DFT results

Compound & Space group & Case & measured & Theory & Volume [Å³/atom] \\
\hline
CsPbBr$_3$ & Amm2 & - & CsPbBr3 (Pnma): volume = 39.66 Å³/atom (293 K, diffraction) & DFT (PBEsol) & 39 \\
CuO & P42/mmc & at 8 GPa & CuO (C2/c) at ambient pressure: volume = 9.85 Å³/atom (diffraction) & DFT (PBE) & 11 \\
Fe$_3$Co$_2$Ni & P4/mmm & - & - & DFT (r2SCAN) & 11 \\
YSc4N5 & Immm & -1.5% biaxial strain in the (001) plane & - & PET-OMat-S (machine-learned potential) & 12 \\
Cr3RuAs4 & P2/m & - & - & MACE-MPA-0 (machine-learned potential) & 16 \\
M-type LuTaO$_4$ & C2/c & - & LuTaO4 (P2/c): volume = 11.92 Å³/atom (diffraction) & PET-OMat-S (machine-learned potential) & 12 \\
TaVMoO8 & Cm & -1.5% biaxial strain in the (100) plane & - & DFT (PBEsol) & 13 \\
Ag$_2$CuSn & Pmm2 & +1% biaxial strain in the (010) plane & - & DFT (PBE) & 18 \\
CsI & P63/mmc & at 1 GPa & CsI (Pm-3m) at ambient pressure: volume = 47.62 Å³/atom (diffraction) & PBE+D3 & 55 \\
PtTe$_2$ & P$\bar{3}$m1 & -1% biaxial strain in the (10-10) plane & unstrained PtTe2 (P-3m1): volume = 24.43 Å³/atom (diffraction) & MACE-MPA-0 (machine-learned potential) & 26 \\
WMo2 & P-3m1 & +1.2% biaxial strain in the (0001) plane & - & DFT (PBEsol) & 16 \\
MgSnSSe & R3m & - & - & revPBE & 24 \\